Crystal & Space group & Case & Method & Remark & Result & experiment \\
\hline
TiWRh2 & No. 123 & (110)-oriented surface, 5.9 Å film & DFT-r2SCAN & doubtful: it includes the strain energy of another functional's geometry & specific surface energy 2.63 J/m2 & - \\
Pt2NiPdSi4 & No. 6 & - & DFT-PBEsol & - & atomic volume 14.1 Å^3/atom & - \\
iron palladium (FePd) & No. 166 & - & SevenNet-l3i5 (machine-learned potential) & - & frequency of the lowest Γ-point optical mode (negative values denote imaginary frequencies) 102.6 cm^-1 & - \\
indium mononitride (InN) & - & (10-10)-oriented surface, 12.3 Å film & HSEsol & - & calculated band gap Eg 0.87 eV & bulk InN (P63mc): band gap 0.7 eV (photoluminescence) \\